Computed values

| formula | space group | system | theory | atomic volume [Å³/atom] | expt. |
|---|---|---|---|---|---|
| zinc blende boron arsenide | - | at 12 GPa | PBE+D3(BJ) | 12.6 | BAs (F-43m) at ambient pressure: volume 13.63 Å³/atom (diffraction) |
| tetragonal Co2 Si2 Zr1 | I4/mmm | at 15 GPa | LDA | 12.1 | - |
| monoclinic gallium oxide | - | - | MACE-MPA-0 (machine-learned potential) | 10.9 | volume 10.44 Å³/atom (273 K, diffraction) |
| LiNCO | R3m | - | PBEsol | 10.7 | - |